First-principles data

NbSe2, sheet, +3% uniaxial strain along a shortest lattice vector, other dimensions held / DFT-r2SCAN / density of electronic states g(E) within roughly 0.2 eV on either side of the Fermi level: 0.684 states/eV per atom / strain-induced change in total energy: 7.080 meV/atom / in-plane uniaxial stress (+ tensile, − compressive): 2.284 N/m
Pd2Ge (space group P63/mmc) / DFT (LDA) / density of electronic states g(E) within roughly 0.2 eV on either side of the Fermi level: 0.566 states/eV per atom
cubic double perovskite Pb₂CoTeO₆ / DFT-PBEsol (remark: not the ground state) / density of electronic states g(E) within roughly 0.2 eV on either side of the Fermi level: 0.731 states/eV per atom / spin polarization near E_F: -98.34 % / largest single-site spin moment (m_max): 2.515 Bohr magnetons; vs observed: Pb2CoTeO6 (monoclinic ordered double perovskite, P21/c): ordered moment = 2.43 μB (for Co, 5 K, neutron powder diffraction)
cubic perovskite CoLaO₃, pressurized to 1.5 GPa / DFT-r2SCAN / density of electronic states g(E) within roughly 0.2 eV on either side of the Fermi level: 0.737 states/eV per atom / spin polarization near E_F: -78.00 % / largest single-site spin moment (m_max): 1.339 Bohr magnetons
Pb₅Si₃C₂ (space group #8) / DFT-r2SCAN / density of electronic states g(E) within roughly 0.2 eV on either side of the Fermi level: 0.351 states/eV per atom
PbSi7 (space group R3m) / DFT-PBE / density of electronic states g(E) within roughly 0.2 eV on either side of the Fermi level: 0.144 states/eV per atom
Mo₂WZrN₄ (space group #10), ε = +3% along [010], all other strain components zero / DFT-PBEsol / density of electronic states g(E) within roughly 0.2 eV on either side of the Fermi level: 0.460 states/eV per atom / strain-induced change in total energy: 14.62 meV/atom / axial stress under uniaxial loading (tensile positive): 14.65 GPa
NbZr₂N₃ (space group #71) / DFT-PBE / density of electronic states g(E) within roughly 0.2 eV on either side of the Fermi level: 0.368 states/eV per atom
vacancy-ordered double perovskite WCs₂Cl₆ / DFT-PBE / density of electronic states g(E) within roughly 0.2 eV on either side of the Fermi level: 1.357 states/eV per atom / Voigt–Reuss–Hill shear modulus: 7.79 GPa / Hill-averaged Young's modulus: 20.17 GPa / elastic tensor component C11: 24.26 GPa / elastic tensor component C12: 12.42 GPa / elastic tensor component C44: 9.36 GPa
NbWSi4 (space group C2/m), -1% biaxial strain in the (001) plane / DFT-PBEsol / density of electronic states g(E) within roughly 0.2 eV on either side of the Fermi level: 0.264 states/eV per atom / strain-induced change in total energy: 4.043 meV/atom / average in-plane normal stress (+ tensile, − compressive): -4.510 GPa
PdPtGeSi (space group #26), ε = +1.6% along [001], all other strain components zero / DFT-r2SCAN / density of electronic states g(E) within roughly 0.2 eV on either side of the Fermi level: 0.235 states/eV per atom / strain-induced change in total energy: 2.990 meV/atom / axial stress under uniaxial loading (tensile positive): 3.777 GPa
SrY2Si2 (space group P4mm), on the lattice of SrSc2Si2 / DFT-PBEsol (remark: doubtful) / density of electronic states g(E) within roughly 0.2 eV on either side of the Fermi level: 0.419 states/eV per atom
Hf₄CN (space group #119), -2.25% isotropic strain within the (001) plane / DFT-r2SCAN / density of electronic states g(E) within roughly 0.2 eV on either side of the Fermi level: 0.325 states/eV per atom
ordered Hf₀.₅Ti₀.₅N (space group #123), -1.6% uniaxial strain parallel to [110] / DFT-PBEsol / density of electronic states g(E) within roughly 0.2 eV on either side of the Fermi level: 0.388 states/eV per atom / mean Fermi velocity ⟨v_F⟩: 7.692 10⁵ m/s / strain-induced change in total energy: 5.567 meV/atom / axial stress under uniaxial loading (tensile positive): -10.72 GPa
TaZrSr₂O₆ (space group #123) / DFT-PBE / density of electronic states g(E) within roughly 0.2 eV on either side of the Fermi level: 0.173 states/eV per atom
rocksalt InSb (space group #225) / r²SCAN+SOC / density of electronic states g(E) within roughly 0.2 eV on either side of the Fermi level: 0.552 states/eV per atom / mean Fermi velocity ⟨v_F⟩: 9.549 10⁵ m/s / Voigt–Reuss–Hill shear modulus: 21.62 GPa / Hill-averaged Young's modulus: 57.24 GPa / elastic tensor component C11: 113.9 GPa / elastic tensor component C12: 24.36 GPa; vs observed: InSb (F-43m): shear modulus = 22.1 GPa (isotropic average of measured elastic constants); InSb (zincblende, F-43m): Young's modulus = 61.9 GPa (isotropic polycrystal average)
Sn₆Ni₂Co (space group #139), -1.6% isotropic strain within the (001) plane / DFT-PBEsol / density of electronic states g(E) within roughly 0.2 eV on either side of the Fermi level: 0.379 states/eV per atom / strain-induced change in total energy: 6.010 meV/atom / average in-plane normal stress (+ tensile, − compressive): -3.008 GPa
BePt₂Ge (space group #225) / DFT-PBEsol / density of electronic states g(E) within roughly 0.2 eV on either side of the Fermi level: 0.502 states/eV per atom / mean Fermi velocity ⟨v_F⟩: 6.368 10⁵ m/s
NbTa₂N₃ (space group #8) / MS2 / density of electronic states g(E) within roughly 0.2 eV on either side of the Fermi level: 0.036 states/eV per atom
Co2PCl (space group R3m), at 2 GPa / DFT (LDA) / density of electronic states g(E) within roughly 0.2 eV on either side of the Fermi level: 0.572 states/eV per atom / mean Fermi velocity ⟨v_F⟩: 2.699 10⁵ m/s / spin polarization near E_F: -41.61 % / largest single-site spin moment (m_max): 1.171 Bohr magnetons
FePdNi2 (space group R3m), -1% uniaxial strain along [0001] / WC / density of electronic states g(E) within roughly 0.2 eV on either side of the Fermi level: 1.252 states/eV per atom / mean Fermi velocity ⟨v_F⟩: 2.517 10⁵ m/s / spin polarization near E_F: -71.90 % / largest single-site spin moment (m_max): 2.836 Bohr magnetons
fcc Ag, pressurized to 9 GPa / WC / density of electronic states g(E) within roughly 0.2 eV on either side of the Fermi level: 0.252 states/eV per atom / mean Fermi velocity ⟨v_F⟩: 14.51 10⁵ m/s
Ag3Co3Sn2 (space group R-3m) / DFT-PBEsol / density of electronic states g(E) within roughly 0.2 eV on either side of the Fermi level: 0.805 states/eV per atom / spin polarization near E_F: -56.58 % / largest single-site spin moment (m_max): 1.675 Bohr magnetons
PtPbCSn (space group #156), pressurized to 12 GPa / DFT-PBE / density of electronic states g(E) within roughly 0.2 eV on either side of the Fermi level: 0.433 states/eV per atom